First-principles data

Formula  Symmetry  Case  measured  Theory  Result
triclinic MnSe4TiV  No. 1  -  -  HSE06  lattice parameter along the a axis 7.131 Å; lattice constant b 7.330 Å; unit-cell edge length c 7.299 Å
monoclinic GaIn6Sn2  No. 12  -  -  r2SCAN  lattice parameter along the a axis 12.93 Å; lattice constant b 3.490 Å; unit-cell edge length c 10.60 Å
ZrMo2O8  P-3m1  -  ZrMo2O8 (phase not stated): density 3.9 g/cm³  HSE06+D3  lattice parameter along the a axis 5.865 Å; unit-cell edge length c 6.060 Å; mass density 3.781 g/cm³; ⟨d_NN⟩ 1.771 Å; mean interatomic distance between molybdenum and its 4 nearest neighbouring atoms 1.754 Å
K2NiF4-type Ca2O4Si  -  -  a = 3.564, c = 11.66 Å (powder)  r2SCAN  lattice parameter along the a axis 3.566 Å; unit-cell edge length c 11.64 Å
rhombohedral Cd3HgMgTe5  No. 160  Bi replacing Te (Bi_{Te}) (next to 3 Cd and 1 Mg), 1 in 20  -  r2SCAN  lattice parameter along the a axis 4.620 Å; unit-cell edge length c 56.99 Å; mean dopant-site bond length (CN = 4) 2.867 Å; relative change in volume per atom 0.307 %
Heusler Co2MnSn  -  Zn replacing Co (Zn_{Co}), 1 in 16  -  r2SCAN  lattice parameter along the a axis 5.993 Å; mean dopant-site bond length (CN = 8) 2.678 Å; relative change in volume per atom 2.165 %
orthorhombic CdGaPt2  No. 69  -  -  r2SCAN  lattice parameter along the a axis 5.806 Å; lattice constant b 5.802 Å; unit-cell edge length c 7.547 Å; mass density 14.95 g/cm³; ⟨d_NN⟩ 2.788 Å; mean interatomic distance between cadmium and its 12 nearest neighbouring atoms 2.826 Å
rhombohedral Ni2Si3V  No. 160  As replacing Si (As_{Si}) (site 2 of 3), 1 in 12  -  r2SCAN  lattice parameter along the a axis 3.782 Å; unit-cell edge length c 19.45 Å; mean dopant-site bond length (CN = 4) 2.372 Å; relative change in volume per atom 1.537 %
tetragonal Co2FePt  No. 119  -  -  r2SCAN  lattice parameter along the a axis 3.680 Å; unit-cell edge length c 7.324 Å; mass density 12.35 g/cm³; ⟨d_NN⟩ 2.596 Å; minimum nearest-neighbour distance 2.596 Å
trigonal Na2O2Sr  No. 164  Y replacing Sr (Y_{Sr}), 1 in 6  -  r2SCAN  lattice parameter along the a axis 3.734 Å; unit-cell edge length c 6.270 Å; mean dopant-site bond length (CN = 6) 2.380 Å; relative change in volume per atom 0.683 %
trigonal Ga2GeRh2  No. 164  Al replacing Ga (Al_{Ga}), 1 in 12  -  r2SCAN  lattice parameter along the a axis 4.145 Å; unit-cell edge length c 5.201 Å; mean dopant-site bond length (CN = 11) 2.762 Å; relative change in volume per atom -0.144 %
Pt7Ni  Fm-3m  -  -  r2SCAN  lattice parameter along the a axis 7.801 Å
PtTa2S4Se2  C2/m  -  -  r2SCAN+D3(BJ)  lattice parameter along the a axis 12.18 Å; lattice constant b 3.305 Å; unit-cell edge length c 9.962 Å; mass density 7.698 g/cm³; ⟨d_NN⟩ 2.423 Å; angle between the a and c axes of the conventional cell 114.9 degrees
Pb2AlTaO6  Fm-3m  Zn substituting for Al, 1 in 4  -  PBEsol  lattice parameter along the a axis 7.866 Å; mean dopant-site bond length (CN = 6) 2.046 Å; relative change in volume per atom 1.493 %
A15 GeNb3  -  Mn replacing Nb (Mn_{Nb}), 1 in 24  -  r2SCAN  lattice parameter along the a axis 5.134 Å; mean dopant-site bond length (CN = 14) 2.983 Å; relative change in volume per atom -0.719 %
Ga3Al4P2As5  R3m  Te substituting for As (site 1 of 5), 1 in 15  -  r2SCAN  lattice parameter along the a axis 3.994 Å; unit-cell edge length c 68.35 Å; mean dopant-site bond length (CN = 4) 2.679 Å; relative change in volume per atom 1.681 %
tetragonal Fe3S  No. 82  -  a = 9.144, c = 4.509 Å (powder, Powder X-ray diffraction), density 7.05 g/cm³ (298 K)  PBEsol  lattice parameter along the a axis 8.927 Å; unit-cell edge length c 4.273 Å; mass density 7.786 g/cm³; ⟨d_NN⟩ 2.208 Å; minimum nearest-neighbour distance 2.183 Å
chalcopyrite-type CuN2P  -  -  a = 4.503, c = 7.616 Å (powder X-ray diffraction)  r2SCAN  lattice parameter along the a axis 4.461 Å; unit-cell edge length c 7.692 Å
In3Ga2AlAs6  P2  -  -  r2SCAN  lattice parameter along the a axis 5.878 Å; lattice constant b 5.920 Å; unit-cell edge length c 9.274 Å
monoclinic CuIrO5Sr  No. 15  -  -  r2SCAN  lattice parameter along the a axis 6.346 Å; lattice constant b 9.405 Å; unit-cell edge length c 7.191 Å; mass density 6.932 g/cm³; ⟨d_NN⟩ 1.970 Å; angle between the a and c axes of the conventional cell 109.1 degrees
hexagonal Al2Hf6Pt  No. 189  Zn replacing Al (Zn_{Al}), 1 in 6  -  r2SCAN  lattice parameter along the a axis 7.903 Å; unit-cell edge length c 3.341 Å; mean dopant-site bond length (CN = 9) 2.921 Å; relative change in volume per atom -0.272 %
TiAu2Al  Fm-3m  Cu substituting for Au, 1 in 16  -  r2SCAN  lattice parameter along the a axis 6.392 Å; mean dopant-site bond length (CN = 8) 2.762 Å; relative change in volume per atom -0.904 %
Ta2Au  Fmmm  Zr substituting for Ta, 12.5% Zr  -  r2SCAN  lattice parameter along the a axis 3.739 Å; lattice constant b 4.311 Å; unit-cell edge length c 13.32 Å; mean dopant-site bond length (CN = 12) 2.963 Å; relative change in volume per atom 1.903 %
wurtzite BeO  No. 186  Ru replacing Be (Ru_{Be}), 25% Ru  -  r2SCAN  lattice parameter along the a axis 2.731 Å; unit-cell edge length c 4.933 Å; mean dopant-site bond length (CN = 4) 2.051 Å; relative change in volume per atom 15.84 %
monoclinic Ag2Rb2S2Se2Zr  No. 5  Ti replacing Zr (Ti_{Zr}), 1 in 4  -  r2SCAN  lattice parameter along the a axis 6.156 Å; lattice constant b 13.74 Å; unit-cell edge length c 6.135 Å; mean dopant-site bond length (CN = 4) 2.362 Å; relative change in volume per atom -1.028 %
monoclinic As5B3Ga3N  No. 3  -  -  r2SCAN  lattice parameter along the a axis 5.012 Å; lattice constant b 5.202 Å; unit-cell edge length c 7.760 Å
monoclinic Al7As5N2  No. 8  Cd replacing Al (Cd_{Al}) (site 4 of 4), 1 in 14  -  r2SCAN  lattice parameter along the a axis 6.441 Å; lattice constant b 26.78 Å; unit-cell edge length c 3.672 Å; mean dopant-site bond length (CN = 4) 2.572 Å; relative change in volume per atom 0.770 %
orthorhombic GaIn6Mg5  No. 71  Cd replacing Mg (Cd_{Mg}) (site 3 of 3), 6.67% Cd  -  r2SCAN  lattice parameter along the a axis 4.499 Å; lattice constant b 8.935 Å; unit-cell edge length c 13.51 Å; mean dopant-site bond length (CN = 12) 3.189 Å; relative change in volume per atom 0.173 %
monoclinic PPt3Sr  No. 12  -  -  r2SCAN  lattice parameter along the a axis 8.256 Å; lattice constant b 8.252 Å; unit-cell edge length c 5.413 Å
Cd3ZnSSe3  P3m1  -  -  r2SCAN  lattice parameter along the a axis 4.192 Å; unit-cell edge length c 13.90 Å
orthorhombic Co3Mn2Ta  No. 65  -  -  PBEsol  lattice parameter along the a axis 4.121 Å; lattice constant b 12.34 Å; unit-cell edge length c 5.768 Å; mass density 10.59 g/cm³; ⟨d_NN⟩ 2.487 Å; minimum nearest-neighbour distance 2.480 Å
orthorhombic AlCu4Ti3  No. 25  Pd replacing Cu (Pd_{Cu}) (site 3 of 3), 1 in 16  -  r2SCAN  lattice parameter along the a axis 3.035 Å; lattice constant b 6.211 Å; unit-cell edge length c 5.910 Å; mean dopant-site bond length (CN = 14) 2.804 Å; relative change in volume per atom 0.780 %